[GGA-PBE] TiWC [Pna2₁], on the lattice of WMoC: density of states within about 0.4 eV of the Fermi level = 0.444 states/eV per atom
[MACE-MPA-0 (machine-learned potential)] PbSr [Cmcm], +1% uniaxial strain along [100]: volume = 37.4 Å³/atom; vs measured: unstrained PbSr (Cmcm): volume 35.66 Å³/atom (diffraction)
[PET-OMat-S (machine-learned potential)] GaB₄N₄P [R3m]: formation energy = -0.49 eV/atom
[GGA-PBEsol] InGaAlN3 [P3m1], -0.75% biaxial strain in the (0001) plane: strain normal to the (0001) plane = 0.418 %
[TPSS] zinc-blende VN: density of states within about 0.2 eV of the Fermi level = 1.148 states/eV per atom, mean Fermi velocity = 2.306 10⁵ m/s, spin polarisation near the Fermi level = 64.85 %, largest spin moment on one atom = 0.954 μB, energy relative to the rocksalt structure = 228.4 meV/atom
[WC] FeSi-type RuSi [P2₁3]: calculated smallest direct gap = 0.329 eV; vs measured: band gap 0.26 eV (electrical transport)
[GGA-PBE] Au₄CaSrAs₄ [C2/m]: density of states within about 0.2 eV of the Fermi level = 0.186 states/eV per atom
[rigid-ion Morse (force field)] TiSiO₄ [Cmmm]: lowest optical phonon at the zone centre (negative if imaginary) = 37.96 cm⁻¹
[r²SCAN] rock-salt TiC [Fm-3m]: volume = 10.2 Å³/atom; vs measured: volume 10.13 Å³/atom (diffraction)
[WC] Cd4MnS5 [R3m], -3% biaxial strain in the (0001) plane, other dimensions held: net magnetic moment = 0.50 μB/atom
[PET-OMAD-S (machine-learned potential)] Ge₄SSeTe₂ [C2/m]: lowest optical phonon at the zone centre (negative if imaginary) = -87.77 cm⁻¹
[PBE+U] Sr2FeOsO6 [I4/mmm]: volume = 12.6 Å³/atom
[LDA] SnSi₃Ge₄ [R3m], -1.2% biaxial strain in the (10-10) plane: strain normal to the (10-10) plane = 0.776 %
[PBE+D3(BJ)] VMo₃S₇Se [Cm], +2.25% shear strain between [001] and [010]: mean distance to the nearest neighbour = 2.377 Å, shortest distance from Mo to its first shell of neighbours = 2.381 Å, longest distance from Mo to its first shell of neighbours = 2.515 Å
[LDA] rhombohedral Sb [R-3m], +1.2% biaxial strain in the (0001) plane: energy relative to the unstrained cell = 2.534 meV/atom, mean in-plane stress, positive in tension = 1.214 GPa
[optB88-vdW] zinc-blende ZnS [F-43m]: bulk modulus = 71 GPa; vs measured: bulk modulus 75 GPa (zincblende)